Cs$_{3}$Ag$_{2}$SnAs$_{3}$ (cesium silver tin arsenide) in P$\bar{6}$2m was studied in r2SCAN+rVV10, where its density equals 5.35 g/cm³, its energy above competing phases equals 67 meV/atom and its cohesive energy equals 2.78 eV/atom.
KV(SO4)2 in R-3 was studied in r2SCAN+U, where its formation energy equals -2.0 eV/atom.
12R-FeLiRb$_{2}$F$_{6}$ in R$\bar{3}$m was studied in r2SCAN+U (remark: the magnetic order is undecided), where its largest atomic moment equals 4.10 μB, its magnetisation equals 0.00 T and its lead of parallel spins over the best other order equals 0.0 meV per magnetic atom.
Within hybrid DFT (HSE06), LaZrI$_{6}$ (lanthanum zirconium iodide) in P2/m is found to have a calculated least direct gap of 1.12 eV.
Within DFT (PBE), Zn$_{2}$SiS$_{4}$ in I$\bar{4}$2m is found to have a density of 3.20 g/cm³, an energy above competing phases of 20 meV/atom and a cohesive energy of 3.46 eV/atom.
nordenskiöldine (CaSnB$_{2}$O$_{6}$) was studied in DFT (PBE), where its net magnetic moment equals 0.0 μB/atom.
SrSc$_{2}$O$_{4}$ (strontium scandium oxide) in Cmcm was studied in DFT (r2SCAN), where its net magnetic moment equals 0.0 μB/atom.
Within DFT (r2SCAN), SnF3 in Fm-3m is found to have a volume of 21 Å³/atom.
Within DFT (r2SCAN), Li2BeF4 in Fd-3m is found to have a calculated least direct gap of 10.12 eV.
Within DFT (r2SCAN), AlKICl$_{3}$ in P2$_{1}$2$_{1}$2$_{1}$ is found to have a net magnetic moment of 0.0 μB/atom.
Cs$_{2}$Fe$_{2}$AuO$_{3}$ (cesium iron gold oxide) in P6$_{3}$ was studied in DFT (r2SCAN), where its volume equals 24 Å³/atom.
Within DFT (r2SCAN), the Gd-Pd-Pt compound GdPdPt in Pnma is found to have a density of 12.74 g/cm³, an energy above competing phases of 88 meV/atom, a cohesive energy of 5.57 eV/atom and a states at Fermi level of 0.36 per eV per atom.
PdAs (palladium arsenide) in P6$_{3}$/mmc was studied in r2SCAN+rVV10, where its formation energy equals -0.3 eV/atom.
Within hybrid DFT (HSE06), MgRb$_{2}$SiS$_{4}$ in Fddd is found to have a calculated band gap of 4.1 eV.
Within HSE06 with spin-orbit coupling, TlLuMg3S5 in P21/m is found to have a calculated band gap of 2.3 eV.
When Co3O4 (Fd-3m) is measured, the volume is 9.43 Å³/atom (301 K, diffraction). Co$_{3}$O$_{4}$ (cobalt oxide) in Fd$\bar{3}$m was studied in DFT (PBE), where its volume equals 10 Å³/atom.
CaO$_{4}$ in I4/mmm was studied in DFT (r2SCAN), where its calculated band gap equals 0.0 eV.
Within DFT (r2SCAN), Sr2MgIrO6 in I4/m is found to have a density of 6.60 g/cm³ and a cohesive energy of 5.27 eV/atom.
Within r2SCAN+rVV10, TaWC$_{2}$ (tantalum tungsten carbide) in P6$_{3}$/mmc is found to have a net magnetic moment of 0.0 μB/atom.
Within DFT (r2SCAN), KNaOs2O6 in Imma is found to have a largest atomic moment of 1.17 μB, a magnetisation of 0.01 T and a size of the spin polarisation at Fermi level of 27 %.
Experimentally, MnO2H (manganite, P21/c) has a density of 4.33 g/cm³ (single crystal). MnO$_{2}$H in Cmc2$_{1}$ was studied in r2SCAN+U, where its density equals 3.92 g/cm³ and its energy above competing phases equals 32 meV/atom.
NiCoF6 in C2/m was studied in r2SCAN+U, where its largest atomic moment equals 3.07 μB and its magnetisation equals 0.00 T.
Mn6AlB2 in I4/mcm was studied in DFT (r2SCAN), where its density equals 6.34 g/cm³, its energy above competing phases equals 176 meV/atom, its cohesive energy equals 4.03 eV/atom and its states at Fermi level equals 0.39 per eV per atom.
monoclinic ScKRb$_{2}$F$_{6}$ was studied in DFT (r2SCAN), where its density equals 3.36 g/cm³, its energy above competing phases equals -15 meV/atom and its cohesive energy equals 4.73 eV/atom.